DFT results

When tetragonal FePtNi6 (No. 123) is calculated with LAK, the electronic DOS in a window of about ±0.2 eV centered on the Fermi energy is 0.865 states/eV per atom, the spin polarisation near the Fermi level is -68.33 % and the highest spin magnetic moment among all atomic sites is 3.165 μ_B.
When Sr3HfTi2O9 (Cmmm) (+1% biaxial strain in the (001) plane) is calculated with DFT-PBEsol, the harmonic mean of the directional hole effective masses is 1.282 m_e, the strain energy is 2.773 meV per atom and the average in-plane stress (σxx + σyy)/2 (tensile > 0) is 3.766 GPa.
When monoclinic PbGeSe3 (No. 8) is calculated with DFT (LDA), the E_form is -0.17 eV atom⁻¹.
We ran DFT-PBEsol on Re3MoO12 (P4/mmm) and found that its E_form is -1.79 eV atom⁻¹.
We ran rigid-ion Morse (force field) on monoclinic ordered Mg0.4Zn0.6O (No. 8) (remark: without LO-TO splitting) and found that its highest-frequency Γ mode without LO–TO splitting is 647 cm^-1.
When rhombohedral PbSnS2 (No. 160) is calculated with DFT (LDA), the harmonic mean of the directional hole effective masses is 0.600 m_e.
When LiZnPS4 (I-4) at ambient pressure is measured, the volume is 20.96 Å³/atom (diffraction). When tetragonal lithium zinc thiophosphate (No. 82) (under an applied pressure of 0.5 GPa) is calculated with DFT-PBEsol, the atomic volume is 20.5 Å³ per atom.
In experiments on InAs (F-43m), the formation enthalpy is -60 kJ/mol (298 K, thermochemical tables). When rock-salt indium monoarsenide (No. 225) is calculated with DFT-PBE, the E_form is -0.05 eV atom⁻¹.
We ran r²SCAN+rVV10 on MoReSe4 (P-6m2) and found that its electronic DOS in a window of about ±0.2 eV centered on the Fermi energy is 0.600 states/eV per atom.
In the lab, Ni (Fm-3m) shows a density of 8.9 g/cm³ (fibre) and a = 3.52 Å. When Ni (Fm-3m) is calculated with DFT-PBEsol, the density is 9.401 g/cm^3, the mean NN distance is 2.448 angstrom, the cell length a is 3.461 angstrom and the average distance from the Ni site to its 12 nearest neighbors is 2.448 angstrom.
When trigonal VWSe2Te2 (No. 156) is calculated with DFT (LDA), the magnetic moment is 0.13 μB per atom.
We ran DFT-PBE on CrWN2 (Pmm2) (+3% shear strain between [010] and [001]) (remark: doubtful) and found that its mean NN distance is 2.104 angstrom, its minimum distance from N to its nearest neighbors is 2.082 angstrom and its longest N bond length in the first coordination shell is 2.158 angstrom.
Experimentally, CuGaO2 (rhombohedral delafossite, R-3m) has a highest zone-centre phonon of 729 cm⁻¹ (Raman spectroscopy). When 2H-copper(I) gallium oxide (No. 194) is calculated with DFT-PBE (remark: without LO-TO splitting), the highest-frequency Γ mode without LO–TO splitting is 717 cm^-1.
When trigonal ordered Ga0.75Al0.25Sb (No. 156) is calculated with DFT (LDA), the atomic volume is 27.9 Å³ per atom.
We ran CHGNet 0.3.0 (machine-learned potential) on tetragonal HfWO4 (No. 119) (remark: doubtful: it relaxed to a cell whose proportions differ from the given one's by over 8%) and found that its elastic stiffness coefficient c44 is 26.76 GPa, its isotropic Poisson ratio (VRH) is 0.395, its polycrystalline longitudinal sound velocity is 4.604 km/s, its S-wave velocity of the polycrystalline material is 1.915 km/s and its ΘD (elastic) is 267.2 K.
As measured, CaTiO3 (Pnma) has a volume of 11.18 Å³/atom (298 K, diffraction). We ran DFT-PBEsol on cubic calcium titanium trioxide and found that its atomic volume is 11.4 Å³ per atom.